First-principles data

WTe2, sheet, +2% uniaxial strain in its plane, at right angles to a shortest lattice vector | PET-OMat-S (machine-learned potential) | E_strained − E_unstrained 4.601 meV/atom | uniaxial stress (tension positive) 2.021 N/m
quaternary Heusler RuFeCoSi | LDA | enthalpy of formation -0.3 eV/atom
Ta5V2C6Si in R3m | SCAN | calculated E_gap 0.0 eV
β-Si3N4, +2.4% (0001) biaxial strain | PBEsol | V/N 11 Å³/atom; vs experimental value: unstrained Si3N4 (P63/m): volume = 10.42 Å³/atom (diffraction)
PbZrO2Se in P4/mmm, at 7.5 GPa | HSE03 | calculated Eg (direct) 1.277 eV
CuSn2ZnO4 in P4mm, under 4 GPa | r2SCAN | density of states N(E) averaged over approximately EF ± 0.2 eV 0.199 states/eV per atom
Pt2In3Al in Cmmm | AM05 | density of states N(E) averaged over approximately EF ± 0.4 eV 0.394 states/eV per atom
WS2 in P63/mmc, +1.2% (0001) biaxial strain | r2SCAN | calculated Eg (direct) 1.766 eV; vs experimental value: unstrained WS2 (P63/mmc): smallest direct gap = 2.0 eV (300 K, A exciton transition energy, exciton binding not added)
WMo2Si6 in C222, +1% (010) biaxial strain | PBEsol | maximum first-shell Si–neighbour separation r_max 2.688 Å | strain perpendicular to the (010) plane -0.462 %
Ta2Al3C4 in P63/mmc | PET-OMAD-S (machine-learned potential) | isotropic shear modulus μ (Hill approximation) 145.5 GPa | Young's modulus (Voigt–Reuss–Hill average) 355.8 GPa | elastic constant C11 410.4 GPa | elastic constant C12 151.5 GPa | elastic constant C13 113.9 GPa | elastic constant C33 356.0 GPa
Cd2Mn3O5 in I4/mmm | PBEsol | V/N 12 Å³/atom
LaLuO3 in P3m1, -2.4% (0001) biaxial strain | LDA | V/N 14 Å³/atom
InGaTe2, sheet | PBE (remark: without LO-TO splitting) | highest optical phonon frequency at Γ 238 cm⁻¹
Cs2SnICl5 in I4mm, +1.5% (100) biaxial strain | PET-MAD-S 1.6 (machine-learned potential) | V/N 35 Å³/atom
TaWN2 in Pmm2, -1.5% (100) biaxial strain | PBE | V/N 10 Å³/atom
AuGaSSe in Cm | r²SCAN+D3(BJ) | shortest bond length from Ga to its first coordination sphere 2.326 Å | maximum first-shell Ga–neighbour separation r_max 2.539 Å
SnGe3SSe3 in Pm, at 1 GPa | LDA | calculated Eg (direct) 0.765 eV
WMoSeTe3 in P3m1, -0.75% biaxial strain in the (0001) plane | rev-vdW-DF2 | E_strained − E_unstrained 1.506 meV/atom | average in-plane stress (tensile positive) -1.284 GPa
Al2AsSb in F-43m | WC (remark: doubtful: it includes the strain energy of another functional's geometry) | configurational energy (P-4m2 ordering taken as zero) 6.243 meV/atom
W2Mo2S3Se5 in P3m1, under 4 GPa | vdW-DF-cx | calculated Eg (direct) 1.371 eV
HgAsSe2 in R-3m, fixed HgSbSe2 cell | PBE | nearest-neighbor distance averaged over all atoms 2.913 Å | ⟨d⟩ from the As site to its 6 NNs 2.834 Å
PtPdNi2Si4 in Pm, +2.25% [010] uniaxial strain, lateral dimensions fixed | PBE | density of states N(E) averaged over approximately EF ± 0.2 eV 0.242 states/eV per atom
AgBiS2 in Amm2 | PBEsol | V/N 22 Å³/atom; vs experimental value: AgBiS2 (P-3m1): volume = 22.79 Å³/atom (diffraction)
HfTi3O8 in Cmmm, +4.5% (010) biaxial strain | PBE | a 6.920 Å | cell length b 6.574 Å | lattice parameter c 6.351 Å | calculated density 5.173 g cm⁻³ | nearest-neighbor distance averaged over all atoms 2.022 Å | shortest bond length from Hf to its first coordination sphere 2.074 Å
SrHfO3 in Imma, -1.5% (001) biaxial strain | SCAN | calculated E_gap 4.4 eV; vs experimental value: unstrained SrHfO3 (cubic perovskite, Pm-3m): band gap = 6.1 eV
Al2SbCl in R-3m | PBEsol | density of states N(E) averaged over approximately EF ± 0.2 eV 0.560 states/eV per atom | mean Fermi velocity ⟨vF⟩ 5.012 10⁵ m/s
MgCo3O4 in Pm | PET-OMat-S (machine-learned potential) (remark: without LO-TO splitting) | highest optical phonon frequency at Γ 517 cm⁻¹
Nb8Ni2SnSi in P422 | PBEsol | a 6.250 Å | lattice parameter c 5.050 Å | calculated density 8.479 g cm⁻³ | nearest-neighbor distance averaged over all atoms 2.550 Å
ZnGaAlO4 in Imma, -2.4% (001) biaxial strain | PBEsol | V/N 10 Å³/atom
Ca2TiGeAs4 in I-4 | PBE+rVV10L (remark: doubtful) | density of states N(E) averaged over approximately EF ± 0.2 eV 0.099 states/eV per atom
YSi2 in P6/mmm | PBEsol | density of states N(E) averaged over approximately EF ± 0.2 eV 0.609 states/eV per atom | mean Fermi velocity ⟨vF⟩ 6.677 10⁵ m/s | Tm 1415 K; vs experimental value: YSi2 (phase not stated): melting point = 1520 °C
TiTa2NbCo8 in R3m, +1.6% [0001] uniaxial strain, lateral dimensions fixed | PBEsol | density of states N(E) averaged over approximately EF ± 0.4 eV 1.439 states/eV per atom | spin polarization near EF -8.79 % | max. atomic spin moment ms 0.297 μB | E_strained − E_unstrained 4.087 meV/atom | uniaxial normal stress (compression negative) 6.847 GPa